At the PET-OMat-S (machine-learned potential) level, tetragonal LiIn2AsS2 (I-4m2, no. 119) shows a ΔEf of -0.69 eV per atom.

At the DFT-PBEsol level, monoclinic Ag2ScAlO4 (P2/c, no. 13) (superlattice with 2/2 periodicity) shows a Debye temperature derived from elastic moduli of 421.2 K.

At the EAM (force field) level, body-centered cubic Ti shows a volume per atom of 17.8 Å³/atom. As measured, it has a volume of 17.68 Å³/atom (298 K, diffraction).

At the PBEsol+SOC level, rock salt MgSe (Fm-3m, no. 225) shows a calculated Eg of 1.61 eV. As measured, MgSe (zinc blende, F-43m) has a band gap of 4.05 eV (300 K).

At the PBEsol+DMFT level, cubic V6GaNi (Pm-3, no. 200) (superlattice with 1/1 periodicity) shows a maximum long-time d-shell magnetic moment in the paramagnetic phase of 0.398 μ_B, a largest equal-time local magnetic moment of any d shell of 1.923 μ_B and an effective mass enhancement of 1.431.

At the hybrid DFT (HSE06) level, tetragonal AlGaTe2 (P4/nmm, no. 129) (superlattice with 2/2 periodicity) shows a DOS near EF (about ±0.4 eV) of 0.373 states/eV per atom.

At the DFT (r2SCAN) level, HfNiAuAl (P-3m1) shows a density of 11.84 g/cm³, an average distance from each atom to its closest neighbor of 2.544 Å, a cell length a of 4.233 Å, a c-axis lattice parameter of 8.331 Å and an average distance between each Hf atom and its closest neighbour of 2.516 Å.

According to SOGGA, anti-ThCr2Si2-type Gd2BiO2 has a total magnetic moment per atom of 2.79 μ_B/atom.

At the DFT (r2SCAN) level, tetragonal Cs4Cd4P2BiSb (P4mm, no. 99) (superlattice with 1/1 periodicity) (remark: doubtful: the k-mesh, or the interpolation on it, may be too coarse) shows a cell length a of 4.788 Å and a c-axis lattice parameter of 17.73 Å.

According to r²SCAN+rVV10, tetragonal MnNiSe2 (P-4m2, no. 115) has a volume per atom of 18.3 Å³/atom.

At the DFT (r2SCAN) level, hexagonal Fe4PtNi (P6/mmm, no. 191) shows a calculated Eg of 0.00 eV.

According to SevenNet-l3i5 (machine-learned potential), monoclinic Ca2Mn2SbAsH2 (P2_1/m, no. 11) (superlattice with 2/2 periodicity) (remark: not the ground state) has a ΔEf of -0.35 eV per atom.